crystal  symmetry  theory  result  measured
Li2CdBr4  Pmn21  r2SCAN+rVV10  static permittivity 5  -
tetragonal yttrium scandium sulfide Y₃ScS₂  P4mm  PBEsol  logarithmic mean energy of the phonons that couple 12.6 meV; London penetration depth without defects 88 nm; coherence length without defects 1935 nm; product of λ and the phonons' mean square energy 102 meV²  -
orthorhombic potassium platinum silicide KPtSi  Pnma  r2SCAN+rVV10  density 5.25 g/cm³; energy above competing phases 119 meV/atom; cohesive energy 4.38 eV/atom; states at Fermi level 0.27 per eV per atom  -
hexagonal ScPdSn intermetallic  P6̄2c  r2SCAN  energy of formation -0.9 eV per atom  -
hexagonal Mg₅Ga₃ intermetallic  P6₃/mcm  r2SCAN  energy of formation -0.1 eV per atom  -
AgGaGeSe4  I-4  GW (G0W0 from r2SCAN)  calculated band gap 2.5 eV  Ag0.5Ga0.5Ge0.5Se2 (alloy, I-42d): band gap = 2.01 eV (UV-Vis diffuse reflectance)
Zr₃AlC₂ MAX phase  P6₃/mmc  r2SCAN, from the optical spectrum  plasma energy of the free electrons 3.46 eV  -
orthorhombic Rb₂PtICl₃  Amm2  r2SCAN+rVV10  energy of formation -1.5 eV per atom  -
hexagonal LaAgCd intermetallic  P6̄m2  r2SCAN  density 7.79 g/cm³; energy above competing phases 0 meV/atom; cohesive energy 2.98 eV/atom; states at Fermi level 0.55 per eV per atom  -
rhombohedral W₂PSe₄Cl₃  R3  r2SCAN+rVV10 with independent particles and HSE06's gap  electronic permittivity by independent particles 7.37; spread of the onset of absorption between polarisations 1.05 eV; limiting solar efficiency of a film 500 nm thick 21.9 %; absorption coefficient at 589 nm 8.67 per μm  -
BiTaOF6  P21  HSE06, on the structure from r2SCAN  electronic permittivity in HSE06 2.62  -
orthorhombic Tl₂GeS₃  Cmc2₁  a learned potential, harmonic, on a structure that the potential relaxed and DFT didn't  lowest optical phonon at Γ (negative if imaginary) by a learned potential 17 cm⁻¹; highest phonon at Γ without the LO shift by a learned potential 419 cm⁻¹; lowest phonon among the waves that double the cell (negative if imaginary) by a learned potential -23 cm⁻¹; most imaginary phonon (negative, or 0 if there is none) by a learned potential -26 cm⁻¹; top of the phonon spectrum by a learned potential 438 cm⁻¹  -
CaH4As2O8  P-1  HSE06  calculated band gap 6.1 eV  -
tetragonal lithium yttrium oxide LiYO₂  P4̄n2  r2SCAN  calculated band gap 5.1 eV  -
orthorhombic DyPdSn intermetallic  Pnma  r2SCAN  density 9.79 g/cm³; energy above competing phases 8 meV/atom; states at Fermi level 0.41 per eV per atom  -
tetragonal La₂Lu₃Pd₂Ag₂ intermetallic  I4/mmm  r2SCAN  calculated band gap 0.0 eV  -
monoclinic ordered Sr₀.₅Ca₀.₅TeO₃  P2₁/c  r2SCAN  hole mass in the heaviest direction 7.03 mₑ; holes' distance to the next band at their edge 0.20 eV; electrons' least distance to the next band, among the states near their edge 0.00 eV; holes' least distance to the next band, among the states near their edge 0.00 eV; distance from the electrons' edge to the other spin's 0.00 eV; distance from the holes' edge to the other spin's 0.00 eV  -
SnSb2  P-3m1  r2SCAN  volume 29 Å³ per atom  -
monoclinic BeGeO₃  C2/m  r2SCAN  mean electron mass 0.42 electron masses  -
Ni2SnP  Pnma  r2SCAN  net moment 0.0 μB per atom  -
Ba2Ga2Se  R-3m  r2SCAN+rVV10  volume 31 Å³ per atom  -
tetragonal beryllium palladium sulfide BePdS₂  P4₂/mmc  r2SCAN  energy of formation -0.8 eV per atom  -
hexagonal SrGaSbO  P6₃mc  r2SCAN  net moment 0.0 μB per atom  -
hexagonal Sr₂Si₂I  P6₃/mmc  r2SCAN+rVV10  volume 28 Å³ per atom  -